Simulation summary

Task: estimate the DFT (PBEsol) result for beta-PtO$_{2}$ (uniaxial strain ε = -1.5% along [001]).
Answer: volume per atom 10.6 Å3/atom

Task: estimate the hybrid DFT (HSE06) result for MgHfN$_{2}$ (R$\bar{3}$m).
Answer: unit-cell parameter a 3.182 Å, unit-cell edge length c 15.34 Å, ρ$_{calc}$ 8.552 g/cm³ and average nearest-neighbour interatomic distance 2.219 Å

Task: estimate the HSE03 result for GaAl$_{2}$P$_{3}$ (Immm).
Answer: volume per atom 16.3 Å3/atom

Task: estimate the optB86b-vdW+SOC result for Co$_{2}$Pd$_{3}$Pt$_{3}$ (Fmmm).
Answer: magnetic moment 0.72 μ_B/atom

Task: estimate the DFT-LDA result for V$_{2}$W$_{3}$ (R$\bar{3}$m).
Answer: electronic DOS in a window of about ±0.2 eV centered on the Fermi energy 0.543 states/eV per atom

Q: What does DFT (r2SCAN) give for macedonite (PbTiO$_{3}$) (uniaxial strain ε = +0.75% along [110])?
A: The volume per atom is 13.0 Å3/atom.
Experiment gives unstrained PbTiO3 (P4mm) a volume of 12.62 Å³/atom (298 K, diffraction).

Q: What does TASK give for CoCu5 (P4/mmm) (+2.25% uniaxial strain along [001])?
A: The magnetic moment is 0.32 μ_B/atom.

Task: estimate the BEEF-vdW result for Gd2Si2O7 (C2/m) (at 5 GPa).
Answer: volume per atom 13.4 Å3/atom
As measured, Gd2Si2O7 (P-1) at ambient pressure has a volume of 12.29 Å³/atom (diffraction).

Q: What does DFT (r2SCAN) give for Ba4FeCuO6 (C2/m) (remark: doubtful: two programs disagree under PBEsol)?
A: The average nearest-neighbour interatomic distance is 2.119 Å, the cell parameter along the b axis is 12.77 Å and the ⟨d$_{NN}$⟩ (Fe site, 4-fold coordination) is 1.841 Å.

Task: estimate the DFT (r2SCAN) result for InAl$_{2}$BP$_{4}$ (R3m) (fixed InAl$_{2}$BAs$_{4}$ cell).
Answer: average nearest-neighbour interatomic distance 2.327 Å and mean first-shell distance at the P site 2.408 Å

Task: estimate the GW (G₀W₀@r²SCAN) result for montroydite (HgO) (Pnma) (+1% (001) biaxial strain).
Answer: calculated band gap E$_{g}$ 2.67 eV
In experiments on unstrained HgO (montroydite, Pnma), the band gap is 1.9 eV.

Q: What does HSE06+D3(BJ) give for SbTe$_{2}$ (C2/m)?
A: The calculated lowest direct bandgap is 0.442 eV.

Q: What does optB88-vdW give for Rb2SBr4 (I4/mmm)?
A: The volume per atom is 36.3 Å3/atom.

Task: estimate the DFT (PBEsol) result for B20 RuGe (P2$_{1}$3) (uniaxial strain ε = +1% along [111]).
Answer: volume per atom 14.1 Å3/atom

Task: estimate the rVV10 result for Al2SeS (P3m1) (remark: without LO-TO splitting).
Answer: maximum zone-center phonon frequency (no LO-TO splitting) 458 cm-1

Q: What does r²SCAN0 give for CsKNa2S2 (P4mm)?
A: The calculated lowest direct bandgap is 4.421 eV.

Task: estimate the DFT (r2SCAN) result for InGaV2O8 (C2/m).
Answer: ⟨d$_{NN}$⟩ (In site, 6-fold coordination) 2.170 Å

Q: What does DFT (r2SCAN) give for Rb2PtF6 (Fm-3m) (remark: without LO-TO splitting)?
A: The maximum zone-center phonon frequency (no LO-TO splitting) is 586 cm-1.

Q: What does vdW-DF3-opt1 give for ScPO$_{4}$ (P2/c)?
A: The calculated band gap E$_{g}$ is 3.41 eV.
Experimentally, ScPO4 (I41/amd) has an optical gap of 7.5 eV (powder, exciton peak in VUV luminescence excitation spectrum).

Q: What does MACE-MPA-0 (machine-learned potential) give for CsRb4AgO2Te (P4/mmm)?
A: The Hill shear modulus is 8.61 GPa, the Young's modulus E in the Hill approximation is 22.36 GPa, the elastic stiffness coefficient c$_{11}$ is 31.94 GPa, the elastic stiffness coefficient c$_{12}$ is 8.51 GPa, the elastic stiffness coefficient c$_{13}$ is 11.15 GPa and the elastic stiffness coefficient c$_{33}$ is 43.39 GPa.

Task: estimate the MACE-MPA-0 (machine-learned potential) result for defect stannite ZnIn2Se4 (I-42m).
Answer: ΔE$_{f}$ -0.61 eV/atom

Q: What does CHGNet 0.3.0 (machine-learned potential) give for Cu$_{2}$In (C2/c) (-1.2% (010) biaxial strain) (remark: without LO-TO splitting)?
A: The maximum zone-center phonon frequency (no LO-TO splitting) is 167 cm-1.

Q: What does DFT (r2SCAN) give for Na$_{2}$AcYTeS$_{3}$ (Pm)?
A: The mean electronic dielectric constant ε$_{∞}$ is 5.151 and the polarization-averaged long-wavelength refractive index is 2.270.

Q: What does optB88-vdW give for Ba$_{2}$TaO$_{4}$ (I4/mmm) (at a pressure of 2 GPa)?
A: The calculated band gap E$_{g}$ is 0.00 eV.

Q: What does hybrid DFT (HSE06) give for SrP4 (P21/c)?
A: The ρ$_{calc}$ is 2.774 g/cm³, the average nearest-neighbour interatomic distance is 2.331 Å, the unit-cell parameter a is 6.076 Å, the cell parameter along the b axis is 5.317 Å, the unit-cell edge length c is 7.897 Å and the conventional-cell β is 96.97 °.

Q: What does hybrid DFT (HSE06) give for Y$_{2}$AuCu (P4/mmm)?
A: The electronic DOS in a window of about ±0.2 eV centered on the Fermi energy is 0.511 states/eV per atom, the mean Fermi velocity ⟨v$_{F}$⟩ is 5.934 10⁵ m/s, the Hill shear modulus is 36.03 GPa, the Young's modulus E in the Hill approximation is 93.85 GPa, the elastic stiffness coefficient c$_{11}$ is 126.5 GPa and the elastic stiffness coefficient c$_{12}$ is 54.81 GPa.

Q: What does N12 give for PbCdSnS$_{3}$ (P3m1) (remark: doubtful)?
A: The electron effective mass m* is 0.27 m0.

Q: What does DFT (PBEsol) give for Cd$_{4}$SSe$_{2}$Te (P4/mmm)?
A: The calculated band gap E$_{g}$ is 0.00 eV.

Task: estimate the DFT (r2SCAN) result for Ti$_{2}$CoAl$_{8}$ (P4/mmm).
Answer: electronic DOS in a window of about ±0.4 eV centered on the Fermi energy 0.432 states/eV per atom

Q: What does HSE06+D3(BJ) give for Hf2TaVS4Se4 (C2/m) (remark: doubtful)?
A: The calculated band gap E$_{g}$ is 0.33 eV.

Task: estimate the DFT-LDA result for TiOs2Pb (Fm-3m).
Answer: volume per atom 15.6 Å3/atom

Q: What does DFT-LDA give for InSiTe$_{3}$ (C2/m)?
A: The volume per atom is 30.3 Å3/atom.